HSE06@PBE predicts that BrCl₂Rb₃ (space group P6̄m2, hexagonal) has a calculated band gap of 5.3 eV.
GGA-PBE predicts that a sheet of AuCuO4F2 has a calculated band gap of 1.1 eV.
r²SCAN gives In₂O₆SnZn (space group P6̄m2, hexagonal) (under 5 GPa) a calculated band gap of 0.0 eV.
GGA-PBE predicts that Ti3Nb3Al2C4 (space group P-3m1) has a calculated band gap of 0.0 eV.
HSE predicts that Cu₂Ga₂SSe₃ (space group C2, monoclinic) has a calculated band gap of 1.3 eV. Measurements on CuGaS0.5Se1.5 (alloy, I-42d) find a band gap of 1.87 eV (experimental value quoted from Samanta).
GGA-PBE predicts that ordered Zr₀.₂₅Hf₀.₇₅N (space group Cmmm, orthorhombic) (in the ZrTi₃N₄ lattice) has a calculated band gap of 0.0 eV.
LDA gives Co₂IrTa (space group P4/mmm, tetragonal) (shear strain of +3.38% between the [110] and [001] directions) a calculated band gap of 0.0 eV.
PBEsol0 predicts that wurtzite CuI (space group P63mc) (+3% uniaxial strain along [0001]) has a calculated band gap of 2.4 eV. As measured, unstrained CuI (F-43m) has a band gap of 2.95 eV (298 K).
GGA-PBE predicts that BiINaY (space group P4/mmm, tetragonal) (in the NaLaBiI lattice) (remark: doubtful: the gap is so narrow that the bands may be crossed or inverted) has a calculated band gap of 0.0 eV.
GGA-PBEsol predicts that YCrO3 (space group Pnma) (+1.5% biaxial strain in the (001) plane) (remark: not the ground state) has a calculated band gap of 1.0 eV.
GGA-PBEsol gives cubic perovskite CdCsF₃ (space group Pm3̄m, cubic) (-2% (001) biaxial strain) a calculated band gap of 3.1 eV.
HSE06@PBE predicts that ordered In₀.₅Ga₀.₅N (space group R3̄m, rhombohedral) (under 8 GPa) has a calculated band gap of 1.8 eV. Experiment gives In0.5Ga0.5N (alloy, wurtzite, P63mc) a band gap of 1.75 eV (film, 295 K, optical absorption).